| Crystal | Symmetry | Case | Functional | Remark | Result | lab value |
|---|---|---|---|---|---|---|
| wurtzstannite Cu₂ZnSiSe₄ | - | under 1.5 GPa pressure | r2SCAN | - | photon energy at which the absorption coefficient reaches 10 μm⁻¹ 2.633 eV; reflectivity at 589 nm 27.16 %; n at 589 nm 3.160; imaginary part of the refractive index at 589 nm 0.217; n at 193 nm 2.362; imaginary part of the refractive index at 193 nm 1.985 | - |
| LaCuO₂ | No. 194 | - | HSE06 | - | photon energy at which the absorption coefficient reaches 10 μm⁻¹ 4.017 eV; reflectivity at 589 nm 11.24 %; n at 589 nm 2.009; imaginary part of the refractive index at 589 nm 0.000; n at 193 nm 1.846; imaginary part of the refractive index at 193 nm 0.598 | - |
| NiPtPd₄Au₂ | No. 139 | - | PET-OMat-S (machine-learned potential) | - | elastic constant C44 65.03 GPa; polycrystalline Poisson's ratio ν (Hill average) 0.381; polycrystalline longitudinal sound velocity 3.937 km/s; transverse acoustic velocity v_T in polycrystalline form 1.727 km/s; Debye characteristic temperature from elastic data 233.0 K | - |
| ScVTa₂O₈ | No. 3 | ε_biax = +3% in the (001) plane, all other strains zero | HSE06 | - | net spin moment 0.2 Bohr magnetons per atom | - |
| Mg2SnS4 | Cmc21 | - | GW (G0W0 from HSE06) | - | computed direct band gap 2.571 eV | Mg2SnS4 (orthorhombic, Pnma): band gap 2.05 eV (approximate) |
| GaAlSTeSe | No. 1 | - | vdW-DF3-opt2 | - | harmonic mean of the directional hole effective masses 0.543 m₀ | - |
| perovskite KMgF3 | Pm-3m | - | rSCAN | - | V/N 13 Å³ per atom | volume 12.70 Å³/atom (diffraction) |
| CrIr₇ | No. 225 | (111) plane strained biaxially by +1.5% | HSE06 | - | computed energy band gap 0.0 eV | - |
| ScP | Pm-3m | - | mBEEF | - | formation energy per atom -1.0 eV per atom | ScP (Fm-3m): formation enthalpy -343 kJ/mol (298 K, Knudsen effusion at 1767-2209 K) |
| Co₅Al₃ | No. 156 | cell parameters taken from Cu₅Al₃ | PBEsol | - | D(E) averaged from about 0.2 eV below to about 0.2 eV above E_F 0.909 states/eV per atom; spin polarisation of the electronic states near the Fermi level -47.33 %; largest local spin magnetic moment μ_spin 1.809 μB | - |
| LiTaIrAl | No. 216 | - | LDA | - | V/N 14 Å³ per atom | - |
| MnCu₃ | No. 221 | - | revTPSS | not the ground state | D(E) averaged from about 0.2 eV below to about 0.2 eV above E_F 0.621 states/eV per atom; mean Fermi speed 3.887 10⁵ m/s; spin polarisation of the electronic states near the Fermi level -57.99 %; largest local spin magnetic moment μ_spin 3.640 μB | - |